DFT results

NiCo$_{2}$Sn$_{2}$ (#156)
functional: MACE-MPA-0 (machine-learned potential)
shear modulus (Hill average): 53.85 GPa
Young's modulus (Hill average): 141.7 GPa
elastic constant C11: 211.8 GPa
elastic constant C12: 124.2 GPa
elastic constant C13: 57.23 GPa
elastic constant C33: 254.2 GPa

SnSi$_{5}$ (#156)
functional: DFT-r2SCAN
shear modulus (Hill average): 56.99 GPa
Young's modulus (Hill average): 139.1 GPa
elastic constant C11: 164.1 GPa
elastic constant C12: 43.90 GPa
elastic constant C13: 37.40 GPa

SrPbO3 (Pm-3m)
functional: AM05
shear modulus (Hill average): 63.59 GPa
Young's modulus (Hill average): 161.8 GPa
elastic constant C11: 256.5 GPa
elastic constant C12: 49.50 GPa
elastic constant C44: 45.40 GPa
Poisson's ratio (Hill average): 0.272

Sc$_{2}$GaAl$_{2}$N$_{5}$ (#160)
functional: PET-OMAD-S (machine-learned potential)
shear modulus (Hill average): 66.99 GPa
Young's modulus (Hill average): 177.1 GPa
elastic constant C11: 282.8 GPa
elastic constant C12: 109.5 GPa
elastic constant C13: 94.19 GPa
elastic constant C33: 330.4 GPa

Sc2GaN3 (P-3m1)
functional: DFT-PBE
shear modulus (Hill average): 103.7 GPa
Young's modulus (Hill average): 265.3 GPa
elastic constant C11: 392.3 GPa
elastic constant C12: 123.1 GPa
elastic constant C13: 89.52 GPa

KTlCl$_{2}$ (#164)
functional: SevenNet-l3i5 (machine-learned potential)
shear modulus (Hill average): 7.22 GPa
Young's modulus (Hill average): 18.87 GPa
elastic constant C11: 22.70 GPa
elastic constant C12: 10.87 GPa
elastic constant C13: 12.23 GPa
elastic constant C33: 32.74 GPa

ZnVO$_{2}$S (#123)
functional: MACE-MPA-0 (machine-learned potential)
shear modulus (Hill average): 47.08 GPa
Young's modulus (Hill average): 123.0 GPa
elastic constant C11: 376.5 GPa
elastic constant C12: 59.89 GPa
elastic constant C13: 24.72 GPa
elastic constant C33: 123.2 GPa

NaSbO$_{2}$ (#166)
functional: DFT-PBEsol
shear modulus (Hill average): 40.92 GPa
Young's modulus (Hill average): 104.7 GPa
highest zone-centre vibration of the computed cell: 420.0 cm⁻¹
Poisson's ratio (Hill average): 0.280
longitudinal speed of sound in a polycrystal: 5.082 km/s
transverse speed of sound in a polycrystal: 2.811 km/s

zinc blende SiGe (#216)
functional: Tersoff (force field)
shear modulus (Hill average): 56.96 GPa
Young's modulus (Hill average): 140.1 GPa
elastic constant C11: 142.5 GPa
elastic constant C12: 58.19 GPa
elastic constant C44: 69.68 GPa

W$_{6}$PtAg (#200)
functional: EAM (force field)
shear modulus (Hill average): 133.5 GPa
Young's modulus (Hill average): 349.6 GPa
elastic constant C11: 547.1 GPa
elastic constant C12: 185.3 GPa
elastic constant C44: 108.8 GPa

BaCaNb$_{2}$O$_{6}$ (#123)
functional: SevenNet-0 (machine-learned potential)
shear modulus (Hill average): 61.54 GPa
Young's modulus (Hill average): 164.9 GPa
elastic constant C11: 305.6 GPa
elastic constant C12: 105.8 GPa
elastic constant C13: 101.1 GPa
elastic constant C33: 314.2 GPa

Ni$_{3}$Pd (#187)
functional: MACE-MPA-0 (machine-learned potential)
shear modulus (Hill average): 76.62 GPa
Young's modulus (Hill average): 203.2 GPa
elastic constant C11: 314.5 GPa
elastic constant C12: 163.2 GPa
elastic constant C13: 118.8 GPa
elastic constant C33: 321.4 GPa

La$_{2}$FeAlO$_{6}$ (#123)
functional: CHGNet 0.3.0 (machine-learned potential)
shear modulus (Hill average): 80.08 GPa
Young's modulus (Hill average): 208.1 GPa
elastic constant C11: 280.2 GPa
elastic constant C12: 127.8 GPa
elastic constant C13: 119.9 GPa
elastic constant C33: 260.5 GPa

MgZnO2 (Pmn21)
functional: DFT-PBE
shear modulus (Hill average): 44.73 GPa
Young's modulus (Hill average): 119.5 GPa

Li$_{8}$GeO$_{6}$ (#185)
functional: DFT-r2SCAN
shear modulus (Hill average): 56.83 GPa
Young's modulus (Hill average): 138.3 GPa
elastic constant C11: 153.2 GPa
elastic constant C12: 46.72 GPa
elastic constant C13: 46.46 GPa

AuCuI$_{2}$ (#156)
functional: PET-OMat-S (machine-learned potential)
shear modulus (Hill average): 10.78 GPa
Young's modulus (Hill average): 29.36 GPa
elastic constant C11: 44.66 GPa
elastic constant C12: 27.41 GPa
elastic constant C13: 28.12 GPa
elastic constant C33: 67.15 GPa

GaAl2NP2 (Imm2)
functional: PET-OMAD-S (machine-learned potential)
shear modulus (Hill average): 54.45 GPa
Young's modulus (Hill average): 138.3 GPa
Poisson's ratio (Hill average): 0.270
Vickers hardness (empirical estimate): 8.222 GPa
longitudinal speed of sound in a polycrystal: 7.221 km/s
transverse speed of sound in a polycrystal: 4.056 km/s

Ti$_{3}$Ta$_{5}$C$_{4}$ (#156)
functional: PET-OMat-S (machine-learned potential)
shear modulus (Hill average): 24.25 GPa
Young's modulus (Hill average): 69.92 GPa
elastic constant C11: 269.4 GPa
elastic constant C12: 239.4 GPa
elastic constant C13: 113.3 GPa
elastic constant C33: 336.6 GPa

B2 MgAu
functional: SevenNet-0 (machine-learned potential)
shear modulus (Hill average): 11.86 GPa
Young's modulus (Hill average): 33.94 GPa
elastic constant C11: 85.57 GPa
elastic constant C12: 80.63 GPa
elastic constant C44: 28.75 GPa

K$_{3}$NaAg$_{8}$ (#156)
functional: PET-OMat-S (machine-learned potential)
shear modulus (Hill average): 14.55 GPa
Young's modulus (Hill average): 37.77 GPa
elastic constant C11: 53.99 GPa
elastic constant C12: 24.98 GPa
elastic constant C13: 19.21 GPa
elastic constant C33: 47.67 GPa

InN (#194)
functional: GFN1-xTB (tight binding)
shear modulus (Hill average): 26.35 GPa
Young's modulus (Hill average): 72.88 GPa
energy relative to the wurtzite structure: 363.6 meV/atom
Poisson's ratio (Hill average): 0.383

Zn7S6Se (Imm2)
functional: Stillinger-Weber (force field)
shear modulus (Hill average): 25.92 GPa
Young's modulus (Hill average): 70.17 GPa
Poisson's ratio (Hill average): 0.354
longitudinal speed of sound in a polycrystal: 5.186 km/s
transverse speed of sound in a polycrystal: 2.466 km/s
elastic Debye temperature: 302.8 K

zinc-blende HgSe (F-43m)
functional: DFT (LDA)
shear modulus (Hill average): 10.36 GPa
Young's modulus (Hill average): 29.38 GPa
elastic constant C44: 17.05 GPa
transverse speed of sound in a polycrystal: 1.125 km/s
elastic Debye temperature: 124.7 K
experiment: shear modulus = 14.8 GPa (isotropic average of measured elastic constants), C44 = 22.7 GPa (ultrasonic wave velocities), Debye temperature = 151 K

Y$_{2}$PTe$_{2}$O (#164)
functional: MACE-MPA-0 (machine-learned potential)
shear modulus (Hill average): 33.04 GPa
Young's modulus (Hill average): 86.40 GPa
elastic constant C11: 104.2 GPa
elastic constant C12: 45.47 GPa
elastic constant C13: 65.56 GPa
elastic constant C33: 124.2 GPa